{"compound": "BiSb3Te6", "space_group": "Pm, monoclinic", "method": "PET-MAD-S 1.6+D3(BJ) (machine-learned potential)", "mean atomic volume [Å^3/atom]": 33.4}
{"compound": "SnGe2S3Se3", "space_group": "P31m, trigonal", "method": "LDA", "mean atomic volume [Å^3/atom]": 21.2}
{"compound": "InTe", "space_group": "P-6m2", "method": "MACE-MPA-0+D3(BJ) (machine-learned potential)", "mean atomic volume [Å^3/atom]": 35.2, "experiment": "InTe (Fm-3m): volume = 29.22 Å³/atom (diffraction)"}
{"compound": "ordered PtGe0.5Si0.5", "space_group": "Pmc2_1, orthorhombic", "method": "GGA-PBEsol", "mean atomic volume [Å^3/atom]": 15.6}
{"compound": "Ba3GeO5", "space_group": "I4/mcm", "method": "GGA-PBEsol", "mean atomic volume [Å^3/atom]": 17.2}
{"compound": "CoWP", "space_group": "Pnma", "method": "PET-OMat-S (machine-learned potential)", "mean atomic volume [Å^3/atom]": 12.2}
{"compound": "Y4As2Se3", "space_group": "P-6m2", "method": "r²SCAN", "mean atomic volume [Å^3/atom]": 27.8}
{"compound": "intermetallic LaPt5", "space_group": "Cmmm, orthorhombic", "method": "SevenNet-l3i5 (machine-learned potential)", "mean atomic volume [Å^3/atom]": 19.1, "experiment": "LaPt5 (P6/mmm): volume = 18.42 Å³/atom (diffraction)"}